C6H12CaO14P2 (P-1): calculated and measured properties

Volume. Calculations give 9.64 Å³/atom with r²SCAN+rVV10. In the lab it is 10.33 Å³/atom (diffraction).